Calculations on cubic cadmium telluride with r2SCAN yield a calculated band-gap energy of 1.16 eV. In the lab, it shows a band gap of 1.5 eV (bulk).

With HSE06, we obtain for tungsten trifluoride (WF3) [#12] (under biaxial strain of +2.4% in the (001) plane) a calculated band-gap energy of 1.11 eV.

With r2SCANh+SOC, we obtain for ordered MgSe0.8Te0.2 [#160] a calculated band-gap energy of 2.38 eV.

With r2SCAN+rVV10, we obtain for Sn7Ge4Si [#156] a calculated band-gap energy of 0.00 eV.

With CAM-B3LYP+SOC, we obtain for LaSc5O9 [Cm] a calculated band-gap energy of 7.93 eV.

With HSE06, we obtain for Sr2CdAsSb [#36] (under biaxial strain of +1.5% in the (010) plane) a calculated band-gap energy of 0.88 eV.

Calculations on AgNCO [#63] (under biaxial strain of +1% in the (100) plane) with Hartree-Fock yield a calculated band-gap energy of 11.00 eV. Experimentally, unstrained AgNCO (Cmcm) has an optical gap of 4.0 eV (optical).

Calculations on Cs2PbBr4 [#12] (under biaxial strain of +2% in the (010) plane) with r2SCAN yield a calculated band-gap energy of 3.37 eV.